Crystal  Space group  System  expt.  Theory  Remark  Result
Br2Cl2Te  C2/c  -  -  r2SCAN+rVV10  -  crystallographic density D_x 3.78 g cm⁻³; decomposition energy (negative if stable) 7 meV/atom; energy of cohesion 2.21 eV atom⁻¹
cubic holmium dihydride  -  -  volume 11.48 Å³/atom (diffraction)  r²SCAN  -  average volume per atom 11 Å³ per atom
actinium tribromide  P6_3/m  temperature: 300  -  Boltzmann equation in r2SCAN+rVV10  -  isotropically averaged lattice contribution to the thermal conductivity at 300 K (vdW-corrected r2SCAN) 1.64 W/m·K
BCLi3Pt2  P-6m2  -  -  r2SCAN+rVV10  -  spin polarization P of the electric current (P < 0 for minority spin) 0.0 %; rms Fermi velocity 9.04 10⁵ m/s; minimum plasma energy ħω_p over all directions 1.20 eV; resistivity × mean free path (ρλ) 12.9 10⁻¹⁶ Ω m²; resistivity–mean free path product along the most favorable axis 8.8 10⁻¹⁶ Ω m²; resistivity scaling figure of merit ρ_0 × λ (worst axis) 199.3 10⁻¹⁶ Ω m²
N5Nb3  Cmcm  -  -  r²SCAN  -  average volume per atom 13 Å³ per atom
CdInLi  Pmma  -  -  r²SCAN  -  calculated bandgap 0.0 eV
NaCaHg  Pnma  wavelength: 350, thickness: 10  -  PBEsol, for the best-conducting or the mean polarisation  -  first plasmon energy E_p (best-conducting or mean polarisation) 7.02 eV
InO6RhSr3  R-3c  -  -  r2SCAN+rVV10  -  average volume per atom 14 Å³ per atom
CsKCd3O4  Cm  -  -  r2SCAN, for one domain at 0 K  -  magnitude of the longitudinal piezoelectric coefficient d_33 along c 3.5 pC/N
ilmenite-type zinc metagermanate  R-3  -  -  a fit to the RPA's screening (on r2SCAN's bands)  -  range-separation parameter of the model dielectric function 1.50 Å⁻¹
aurous sulfate  Ccce  -  -  r2SCAN+D4  -  electron band mass 0.80 m_0
CaNb2O6Sr  Pmc2_1  -  -  r²SCAN  -  E_f -3.1 eV atom⁻¹
wurtzite BeO  P63mc  -  band gap 10.6 eV  G0W0@r2SCAN  -  smallest direct energy gap from single-shot GW with r²SCAN orbitals and eigenvalues 11.18 eV; smallest vertical gap minus band gap by single-shot GW on r2SCAN orbitals 0.00 eV
As2Ba2CuLi  P-6m2  -  -  r2SCAN+rVV10  -  average volume per atom 26 Å³ per atom
InPaPt  F-43m  -  -  r²SCAN  -  decomposition energy (negative if stable) 48 meV/atom
KAcO2  C2/c  -  -  r²SCAN  -  E_f -2.8 eV atom⁻¹
Y2IrH2  I4/mmm  -  -  GGA-PBEsol  -  intrinsic (phonon-limited) resistivity along the easy transport direction at 300 K 7.31 micro-ohm cm; electrical resistivity anisotropy ratio (max/min) 2.19; Ziman resistivity ρ_e-ph at T = 77 K 1.52 micro-ohm cm; temperature coefficient of resistivity (TCR) due to electron-phonon scattering at 300 K 0.382 % per K; Drude transport lifetime τ_tr at T = 300 K 25.0 fs; unscreened plasma energy ħω_p calculated with the PBEsol functional 4.69 eV
AgSbO3  R-3c  temperature: 300  -  r²SCAN  -  largest principal value of the r2SCAN BTE lattice thermal conductivity tensor at 300 K 7.38 W/m·K; lattice thermal conductivity along the least conductive direction at 300 K (BTE, r2SCAN) 7.05 W/m·K; ratio of maximum to minimum directional lattice thermal conductivity at 300 K from the Boltzmann transport equation with the r2SCAN functional 1.05; isotopically pure average lattice thermal conductivity at 300 K (r2SCAN, BTE) 7.19 W/m·K; mean phonon Γ/ω (r2SCAN, 300 K) 2.2 %; off-diagonal share of the lattice thermal conductivity at 300 K from r2SCAN Boltzmann transport 6 %
Ba2P2Zn  Ibam  temperature: 300  -  Boltzmann equation in PET-MAD, on a structure that the potential relaxed and DFT didn't  -  off-diagonal fraction κ_OD/κ_L at 300 K (phonon Boltzmann transport, MLFF) 6 %; 4ph share of the total scattering rate of heat-carrying phonons at 300 K (phonon BTE with an ML potential) 6 %; thermal-conductivity-weighted median phonon mean free path at 300 K from the BTE with a machine-learning interatomic potential 26.6 nm
LiTbRh2P2  P-3m1  -  -  r2SCAN, with a core hole  -  site-averaged rhodium 3d5/2 XPS binding energy calculated with a core hole 307.35 eV; maximum Rh 3d5/2 BE difference between sites 0.00 eV
Cd2Lu  P6/mmm  wavelength: 830, thickness: 10  -  r2SCAN+rVV10  -  lowest of the three principal plasma energies 5.40 eV; reflectance at 830 nm 63 %; plasmonic quality factor −ε_1/ε_2 at 830 nm 0.41; lightness L* 78; color coordinate a* 7; color coordinate b* 9
zinc phosphorus triselenide  R-3  -  -  r2SCAN+rVV10  or more  largest principal effective mass of holes 50 m_0
Lu4ReTe2  I4/mcm  -  -  PBEsol, from the Fermi surface  -  average plasma frequency 2.31 eV
LiNiSb  P6_3/mmc  wavelength: 633, thickness: 10  -  PBEsol, for the best-conducting or the mean polarisation  -  first plasmon energy E_p (best-conducting or mean polarisation) 14.93 eV